First-principles data

Formula	Symmetry	Case	Theory	Remark	Result	measured
Li2GeSiS4	Fmm2, No. 42	-	PET-OMat-S (machine-learned potential)	-	volume 20.7 Å³ per atom	-
beta-erbium dihydride	-	under biaxial strain of -1% in the (110) plane	PBEsol+SOC	-	magnetic moment 0.79 μB per atom	-
Co2MgP2	I4/mmm, No. 139	-	vdW-DF3-opt2	-	volume 12.7 Å³ per atom	-
WMoIrCo	Pmmm	-	DFT-LDA	-	volume 13.5 Å³ per atom	-
VZr2C2N	P-3m1, No. 164	-	PET-OMAD-S (machine-learned potential)	-	shear modulus (Hill average) 168.6 GPa; Young's modulus (Hill average) 413.5 GPa; elastic constant C11 458.9 GPa; elastic constant C12 134.5 GPa; elastic constant C13 156.7 GPa; elastic constant C33 452.2 GPa	-
Nb5TaS6	P-31m, No. 162	-	rSCAN	-	density of states within about 0.4 eV of the Fermi level 0.599 states/eV per atom	-
NaYSTe	R3m, No. 160	-	hybrid DFT (HSE06)	without LO-TO splitting	highest zone-center phonon 255 cm⁻¹	-
Ru2HfSc2	P-3m1, No. 164	-	DFT (PBEsol)	-	density of states within about 0.2 eV of the Fermi level 0.631 states/eV per atom; shear modulus (Hill average) 39.12 GPa; Young's modulus (Hill average) 106.3 GPa; elastic constant C11 190.8 GPa; elastic constant C12 99.22 GPa; elastic constant C13 102.9 GPa	-
SnCdSeTe	P4mm	-	DFT (PBEsol)	without LO-TO splitting	highest zone-center phonon 128 cm⁻¹	-
zinc-blende ZnS	-	-	mBEEF	-	volume 20.0 Å³ per atom	volume = 19.78 Å³/atom (diffraction)
ordered Zn0.625Hg0.375S	P3m1, No. 156	-	RS-DDH	-	theoretical band gap 1.41 eV	-
sodium zinc arsenate (NaZnAsO4)	I-4, No. 82	-	SevenNet-l3i5 (machine-learned potential)	-	formation energy -1.51 eV per atom	-
MoN2F4	P-1, No. 2	ε_[100] = +1.6%, uniaxial	rVV10	-	magnetic moment 0.29 μB per atom	-
ZrAg3KSe4	P-43m, No. 215	+1.6% axial strain along [110] at fixed cross-section	hybrid DFT (HSE06)	-	theoretical smallest direct gap 2.818 eV; energy relative to the unstrained cell 0.858 meV/atom; uniaxial stress, positive in tension 0.557 GPa	-
Al3AgTi2	P3m1, No. 156	-	hybrid DFT (HSE06)	-	density of states within about 0.2 eV of the Fermi level 0.449 states/eV per atom; shear modulus (Hill average) 44.84 GPa; Young's modulus (Hill average) 117.6 GPa; elastic constant C11 158.9 GPa; elastic constant C12 87.42 GPa; elastic constant C13 51.55 GPa	-
In4CsBr5	I4/m, No. 87	-	rev-vdW-DF2	-	electron effective mass 0.60 electron masses	-